Ti2AlN in P63/mmc, -1% (0001) biaxial strain; hybrid DFT (HSE06); density of states within about 0.2 eV of the Fermi energy: 0.344 states/eV per atom; strain energy per atom: 3.013 meV atom⁻¹; average in-plane normal stress (+ tensile, − compressive): -3.854 GPa
WRu in Pmma; RPA@r2SCAN (remark: doubtful: it includes the strain energy of another functional's geometry); ΔE_f: 0.1 eV atom⁻¹
Sr2Ir in Fm-3m; DFT (LDA); bulk elastic modulus: 48 GPa
YNiC2 in Amm2; PET-OMAD-S (machine-learned potential); G_Hill: 89.17 GPa; Hill-averaged Young's modulus: 227.0 GPa; Poisson's ratio ν_H in the Hill approximation: 0.273; aggregate compressional wave velocity V_P: 6.889 km/s; transverse elastic wave velocity in the polycrystal: 3.852 km/s; Debye characteristic temperature from elastic data: 559.9 K [measured: YNiC2 (Cm): Debye temperature = 582 K (calorimetric, relaxation calorimetry)]
MgSc2Hf in P4/mmm; DFT-PBEsol; atomic volume: 23 Å³/atom
TiZrMoSi6 in P2; r2SCAN+SOC; atomic volume: 15 Å³/atom
WSeTe in P-3m1; DFT-PBEsol; calculated band gap: 0.0 eV
antifluorite Sr2Si, +1.6% (001) biaxial strain; DFT-PBEsol; atomic volume: 37 Å³/atom [measured: unstrained Sr2Si (Pnma): volume = 33.35 Å³/atom (diffraction)]
Pb2Sn2ZnTe5 in P3m1; SevenNet-l3i5 (machine-learned potential); ΔE_f: -0.3 eV atom⁻¹
AuCrO2 in Cmcm; SOGGA; average electron effective mass: 0.96 m0
RbSr2TaO5 in Immm; DFT-PBEsol (remark: doubtful); hole effective mass m_h* harmonically averaged over directions: 2.565 m0
Ca3MoO6 in R-3; hybrid DFT (HSE06); calculated band gap: 4.1 eV
BaTiAs2O8 in C2/m; DFT-PBEsol; lowest q = 0 optical phonon frequency ν_opt (minus sign if imaginary): 31.59 1/cm
GaAl2P3 in Immm, cell parameters taken from GaAl2As3; DFT (r2SCAN) (remark: without LO-TO splitting); maximum zone-center phonon frequency (no LO-TO splitting): 227 1/cm
Nb2Mo3Al in R-3m; WC; density of states within about 0.2 eV of the Fermi energy: 0.497 states/eV per atom
BaPt in P63/mmc; DFT (r2SCAN) (remark: without LO-TO splitting); maximum zone-center phonon frequency (no LO-TO splitting): 143 1/cm
WNb5 in Cmmm; DFT-PBEsol; density of states within about 0.2 eV of the Fermi energy: 1.189 states/eV per atom
BaBiO3 in R3; DFT (r2SCAN); total (electronic + ionic) dielectric constant: 24 [measured: BaBiO3 (C2/m): static permittivity = 30.4]
ramsdellite-type TiO2, +2.4% (100) biaxial strain; DFT (r2SCAN); strain energy per atom: 9.567 meV atom⁻¹; average in-plane normal stress (+ tensile, − compressive): 5.416 GPa
B4AlSb3As2 in Imm2, uniaxial strain ∥ [001]: +1.5%; DFT (r2SCAN); density of states within about 0.2 eV of the Fermi energy: 0.061 states/eV per atom; strain energy per atom: 1.834 meV atom⁻¹; stress along the uniaxial loading direction (positive for tension): 2.189 GPa
Ca3Cu2Zn2P4 in P-3m1; PET-MAD-S 1.6 (machine-learned potential) (remark: without LO-TO splitting); maximum zone-center phonon frequency (no LO-TO splitting): 308 1/cm
zincblende GaN, strained +1.2% in shear between [110] and [001]; DFT (r2SCAN); strain energy per atom: 0.864 meV atom⁻¹; shear stress: 1.955 GPa
Na3Li3TePo2 in Imm2; DFT-PBEsol; total (electronic + ionic) dielectric constant: 9
GaSbO4 in C2221, cell parameters taken from GaAsO4; DFT-PBEsol; calculated direct band gap: 2.051 eV